DFT results

PBE predicts that orthorhombic AuCuSn2 in Pnnm, orthorhombic ((100) biaxial strain, ε = -1.5%) has a calculated band gap Eg of 0.00 eV.
In the lab, OsAs2 (Pnnm) shows an optical gap of 0.9 eV (298 K, approximate, diffuse reflectance). PBEsol0 gives omeiite (OsAs2) a calculated band gap Eg of 1.97 eV.
In experiments on unstrained LaRu3Si2 (phase not stated), the band gap is 0 eV (a metal, no gap). PBEsol gives hexagonal LaRu3Si2 in P6/mmm, hexagonal (+3% [0001] uniaxial strain) a calculated band gap Eg of 0.00 eV.
r2SCAN gives trigonal ordered MoS0.25Se1.75 in P3m1, trigonal ((0001) biaxial strain, ε = -1.2%) a calculated band gap Eg of 0.74 eV.
HSEsol predicts that NaGeNO in Pca21 (+1.5% shear strain between [001] and [010]) has a calculated band gap Eg of 4.41 eV.
HSE06 gives orthorhombic HfZr2SnO8 in C222, orthorhombic (cell parameters taken from HfZr2TiO8) a calculated band gap Eg of 6.06 eV.
HSE06@PBE predicts that trigonal ordered InTe0.5Se0.25S0.25 in P3m1, trigonal has a calculated band gap Eg of 0.28 eV.
HSE06@PBE gives orthorhombic HfZr2O6 in Immm, orthorhombic a calculated band gap Eg of 5.46 eV.
HSE06@PBE predicts that monoclinic ordered Ga0.75Al0.25P in Cm, monoclinic ((001) biaxial strain, ε = -1.5%) has a calculated band gap Eg of 2.08 eV.
PBE+SOC predicts that TlSe-type InGaSe2 in I4/mcm has a calculated band gap Eg of 0.00 eV.
When CdF2 (cubic fluorite, Fm-3m) at ambient pressure is measured, the band gap is 8.0 eV. GW (G₀W₀@PBE) predicts that cubic cadmium fluoride (8 GPa) has a calculated band gap Eg of 5.71 eV.
PBE0 predicts that rhombohedral ordered AlAs0.25Sb0.75 in R3m, rhombohedral has a calculated band gap Eg of 1.78 eV.
PBE gives BaTe3 in P-421m (+2.4% uniaxial strain along [100], other dimensions held) a calculated band gap Eg of 0.75 eV.
GFN1-xTB (tight binding) gives orthorhombic NbW3S8 in Imm2, orthorhombic (ε_biax = -3% in the (010) plane, all other strains zero) a calculated band gap Eg of 0.00 eV.
PBE0@PBE gives tetragonal hafnium germanate in P-421m, tetragonal a calculated band gap Eg of 5.12 eV.
As measured, unstrained SnO2 (rutile, P42/mnm) has a band gap of 3.6 eV (single crystal). PBE+D3(BJ) predicts that rutile tin dioxide ((001) biaxial strain, ε = +1.6%) has a calculated band gap Eg of 0.66 eV.
HSEsol predicts that hexagonal MgAuP in P-62m, hexagonal has a calculated band gap Eg of 0.00 eV.
HSE06@PBE predicts that rhombohedral ordered CdS0.5Se0.5 in R3m, rhombohedral ((0001) biaxial strain, ε = +1%) has a calculated band gap Eg of 1.53 eV.
GFN1-xTB (tight binding) gives a nanosheet of carbon a calculated band gap Eg of 0.00 eV.
HSE06@PBE gives CaMgAsI in Pmm2 (+3% biaxial strain in the (001) plane) a calculated band gap Eg of 1.80 eV.
PBEsol predicts that Al2B2N3P in Pmm2 has a calculated band gap Eg of 1.51 eV.
HSE03 predicts that orthorhombic ordered In0.25Ga0.75P0.25As0.75 in Pmm2, orthorhombic has a calculated band gap Eg of 0.85 eV.
r2SCAN predicts that cubic Sr2FeH6 in Fm-3m, cubic has a calculated band gap Eg of 1.83 eV.
Experiment gives unstrained GaN (zincblende, F-43m) a band gap of 3.3 eV (0 K, direct). rev-vdW-DF2 gives zincblende gallium nitride in F-43m, cubic ((110) biaxial strain, ε = +1%) a calculated band gap Eg of 1.26 eV.
Experimentally, BaZr0.5Ti0.5O3 (alloy, Pm-3m) has a band gap of 3.3 eV (diffuse reflectance). LDA+U predicts that tetragonal ordered BaZr0.5Ti0.5O3 in P4/mmm, tetragonal has a calculated band gap Eg of 2.43 eV.
When unstrained ZrSiS (tetragonal layered, P4/nmm) is measured, the band gap is 0 eV (metallic, no gap). PBE gives tetragonal zirconium silicon sulfide in P4/nmm, tetragonal ((001) biaxial strain, ε = +0.5%) a calculated band gap Eg of 0.00 eV.
LDA gives cubic ordered Ta3Ge0.5Si0.5 in Pm-3, cubic ((001) biaxial strain, ε = -1%) a calculated band gap Eg of 0.00 eV.
PBE predicts that trigonal In2AlP3 in P3m1, trigonal has a calculated band gap Eg of 1.01 eV.
r2SCAN gives monoclinic ordered Ta0.5Nb2.5Mo3Al2 in C2, monoclinic ((001) biaxial strain, ε = -2.4%) a calculated band gap Eg of 0.00 eV.
In experiments on WSSe (P3m1), the optical gap is 1.84 eV (film, 1 layer, photoluminescence band centre). HSE06+D3(BJ) predicts that 2H-WSSe in P63mc has a calculated band gap Eg of 1.29 eV.
In experiments on Si0.5Ge0.5 (alloy, amorphous), the optical gap is 1.43 eV (film, hydrogenated a-Si,Ge:H, about 50 at.% Ge, magnetron sputtered, Tauc plot). LDA predicts that 2H-Si0.5Ge0.5 (-3.6% [0001] uniaxial strain) has a calculated band gap Eg of 0.19 eV.
PBE predicts that tetragonal Ba3In2O5Cl2 in I4/mmm, tetragonal has a calculated band gap Eg of 1.40 eV.